Simulation summary

According to r²SCAN+D4, Si3C2 [Cm] (+0.8% biaxial strain in the (001) plane) has a computed band gap of 0.0 eV. According to HSE, SnZnCa [C2/m] has a computed band gap of 0.0 eV. According to r²SCAN-L, BeZnS2 [R3m] (+0.8% biaxial strain in the (0001) plane) has a computed band gap of 3.3 eV. At the GGA-PBEsol level, BaNiO3 [P63mc] (-3% uniaxial strain along [11-20]) shows a computed band gap of 1.0 eV. According to HISS, Al$_{3}$Au$_{4}$ [I4/mmm] has a computed band gap of 0.0 eV. According to PBE0+SOC, In$_{2}$AsSb [I-42d] has a computed band gap of 0.7 eV. Measurements on InAs0.50Sb0.50 (alloy, zinc blende, F-43m) find a band gap of 0.11 eV (film, 5 K, magneto-infrared transmission). According to WC, VTaMg$_{4}$As$_{6}$ [Cm] has a computed band gap of 0.3 eV. According to GGA-PBEsol, MgSrBa$_{2}$ [P4/mmm] (with the lattice vectors of Ba$_{2}$SrZn) has a computed band gap of 0.0 eV.